First-principles data

According to HSE06+D3, Sn4GeS5Se5 (Cm, No. 8) has a volume of 24 Å³/atom. At the DFT-HSE06 level, the (11-20) surface of KRhF6 (R-3m) (3.8 Å film) (remark: doubtful: this k-mesh is coarse for a metal) shows an ionization energy of 9.6 eV. At the DFT-HSE06 level, the (110) Fe2Al surface (I41/amd, No. 141) (5.0 Å slab) shows a density of states within about 0.2 eV of the Fermi level of 0.293 states/eV per atom, a spin polarisation near the Fermi level of 1.36 % and a largest spin moment on one atom of 3.106 μB. At the DFT-HSE06 level, Y2ScAlO6 (R-3) shows a calculated smallest direct gap of 6.087 eV. According to LDA+U+SOC, an isolated sheet of uranyl metaborate (C2, No. 5) (2 monolayers) has an ionization energy of 8.3 eV. At the DFT-r2SCAN level, substitutional phosphorus on the tellurium site in Rb2ZnTe2 (Ibam, No. 72) (substitution level 1/12) shows a substitution energy of 2.1 eV. At the MACE-MPA-0 (machine-learned potential) level, CuIrS2 (P2/m) shows a lowest optical phonon at the zone centre (negative if imaginary) of 64.85 cm⁻¹. According to PBEsol+SOC, the (110) surface of TiTaFeCo (F-43m) (4.2 Å film) has a work function of 4.3 eV. At the MS0 level, CsMgInAs2 (C2/m, No. 12) shows a hole mass (harmonic mean over directions) of 0.820 m_e. At the DFT-PBEsol level, CsRbIn2As2O (Cm, No. 8) shows a calculated band gap of 0.9 eV. At the BEEF-vdW level, TaNb2Ru5 (Pbam, No. 55) (remark: doubtful: it includes the strain energy of another functional's geometry) shows a formation energy of -0.3 eV/atom. At the optPBE-vdW level, Hf2ZrTiN4 (R-3m, No. 166) shows a density of states within about 0.2 eV of the Fermi level of 0.347 states/eV per atom. According to r2SCAN+SOC, the (101) Mg2Pt surface (I4/mcm, No. 140) (14.7 Å slab) has a surface energy of 1.2 J/m2. According to HSE06+D3, In3GaSe4 (Cm) has a volume of 29 Å³/atom. At the DFT-r2SCAN level, the (001) Zr2MoGe6 surface (C222, No. 21) (6.9 Å slab) shows a work function of 3.6 eV. According to DFT-PBEsol, Ge substituting for Ga in Ta4GaTe4Se4 (F-43m) (1 in 4) has a density of states within about 0.4 eV of the Fermi level of 0.605 states/eV per atom. According to DFT-r2SCAN, the neutral carbon interstitial in CoCu2Al3 (P3m1, No. 156) (simulation box of 54 atoms) has a density of states within about 0.4 eV of the Fermi level of 0.393 states/eV per atom, a spin polarisation near the Fermi level of -17.68 %, a net spin moment of the cell of 7.515 μB and a largest spin moment on one atom of 1.108 μB. At the AM05 level, Ti3Ir3SiGe2 (P-62m, No. 189) (remark: doubtful: it includes the strain energy of another functional's geometry) shows a formation energy of -0.9 eV/atom. At the DFT-HSE06 level, Ta4GaC3 (P63/mmc) shows a formation energy of -0.7 eV/atom. At the BLYP level, the (100) SrTcO3 surface (C2/m, No. 12) (6.1 Å slab) (remark: doubtful: it includes the strain energy of another functional's geometry) shows a surface energy of 0.4 J/m2. At the PET-OMat-S (machine-learned potential) level, the neutral carbon interstitial in PdNi3Ga3Al (R3, No. 146) (32-atom simulation cell, with respect to the elemental phases) shows a formation energy of 3.0 eV. At the DFT-PBEsol level, NaAgN2O4 (Fdd2, No. 43) shows a volume of 14 Å³/atom. In the lab, NaAgN2O4 (Fdd2) shows a volume of 14.39 Å³/atom (diffraction). According to r2SCAN+SOC, substitutional tantalum on the aluminum site (6-fold site) in Cu2Al3 (P-3m1, No. 164) (substitution level 1/27) has a density of states within about 0.4 eV of the Fermi level of 0.302 states/eV per atom. According to r2SCAN+D3(BJ)-ATM, the (100) surface of Ag8In (I4/mmm) (4.3 Å film) (remark: doubtful) has a work function of 4.2 eV. At the HSE06+D3 level, ordered Zr0.5Ti0.5I2 (Cm, No. 8) shows a calculated band gap of 0.5 eV. According to rVV10, substitutional tantalum on the zirconium site in zirconium molybdate (C2/m, No. 12) (substitution level 1/4) (remark: doubtful: it relaxed to a cell whose proportions differ from the given one's by over 8%) has a substitution energy of 2.3 eV. At the DFT-HSE06 level, the (11-20) Tl2MnSnCl6 surface (R-3, No. 148) (11.1 Å slab) (remark: not the ground state) shows a calculated band gap of 3.7 eV. According to r2SCAN-L, substitutional gold on the zinc site (site 4 of 5) in MgZn5S3Se3 (Cm, No. 8) (substitution level 1/15) has a calculated widest gap near the Fermi level of 1.598 eV and a calculated gap between filled and empty levels of 0.000 eV. According to TASK, a sheet of Bi2PoSe2 (R3m) (1 layer) (remark: doubtful) has an ionization energy of 6.2 eV. According to DFT-PBEsol, germanium monosulfide (R3m, No. 160) has a lattice constant a of 3.760 Å, a lattice constant c of 9.468 Å, a density of 4.499 g/cm³, a mean distance to the nearest neighbour of 2.556 Å and a shortest distance between two atoms of 2.556 Å. When GeS (amorphous) is measured, the density is 3.31 g/cm³ (red-brown form, specific gravity). At the HISS level, the (010) strontium orthogermanate surface (Fddd, No. 70) (5.2 Å slab) (remark: doubtful: it includes the strain energy of another functional's geometry) shows a surface energy of 0.6 J/m2. At the DFT-HSE06 level, P substituting for S (next to 3 Al and 1 Zn) in ZnAl5S8 (F-43m) (1 in 32) (remark: doubtful) shows a substitution energy of 0.3 eV.